DFT-PBE gives TiMnOsSi (#216) a ΔEf of -0.54 eV atom⁻¹.
DFT-r2SCAN gives LiPt2Ga (#225) a ΔEf of -0.76 eV atom⁻¹.
DFT-r2SCAN gives MnFeB (#69) a ΔEf of -0.22 eV atom⁻¹.
DFT-r2SCAN gives ZrRu6P4 (P-6m2) a ΔEf of -0.78 eV atom⁻¹.
DFT-PBE gives ErRuSn (#44) a ΔEf of -0.53 eV atom⁻¹.
r2SCAN0 gives KF (#225) a ΔEf of -2.96 eV atom⁻¹. As measured, KF (Fm-3m) has a formation enthalpy of -567 kJ/mol (298.15 K, National Bureau of Standards evaluated thermochemical data).
DFT-r2SCAN gives MnNiBe2 (#216) a ΔEf of -0.17 eV atom⁻¹.
DFT-r2SCAN gives Fe2Be (#140) a ΔEf of -0.06 eV atom⁻¹.
r2SCAN+D3 predicts that SiH5F3 (P1) has a ΔEf of -1.17 eV atom⁻¹.
r2SCAN+rVV10 gives VOF2·H2O (#44) a ΔEf of -2.13 eV atom⁻¹.
DFT-PBE gives Sc3CoAl3Si2 (#189) a ΔEf of -0.73 eV atom⁻¹.
r2SCAN+rVV10 predicts that Cs3AsBr3Cl3 (#161) has a ΔEf of -1.60 eV atom⁻¹.
r2SCANh gives Li2SrSiS4 (#121) a ΔEf of -1.60 eV atom⁻¹.
vdW-DF-cx predicts that WSeS (#160) has a ΔEf of -0.73 eV atom⁻¹.
r2SCAN+rVV10 gives CsMnHfSbTe2 (#63) a ΔEf of -0.82 eV atom⁻¹.
DFT-r2SCAN gives Li3AuC4 (#155) a ΔEf of 0.14 eV atom⁻¹.
r2SCAN+rVV10 gives Cs2TlTaS4 (#39) a ΔEf of -1.27 eV atom⁻¹.
DFT-r2SCAN gives SrGe2 (P-3m1) a ΔEf of -0.57 eV atom⁻¹.
r2SCAN+U predicts that TlFeMo2O8 (#164) has a ΔEf of -1.79 eV atom⁻¹.
r2SCAN+rVV10 gives NiMnI2 (#160) a ΔEf of -0.30 eV atom⁻¹.
DFT-r2SCAN predicts that Cu2V4O11 (#12) has a ΔEf of -2.13 eV atom⁻¹.
r2SCAN+rVV10 gives PbSn2IF5 (#8) a ΔEf of -2.19 eV atom⁻¹.
DFT-r2SCAN gives Mg3Pd4Pt2Cu3 (Pmmm) (no spin) a ΔEf of -0.50 eV atom⁻¹.
r2SCAN+rVV10 predicts that SrLa2I6 (Fmmm) (no spin) has a ΔEf of -1.67 eV atom⁻¹.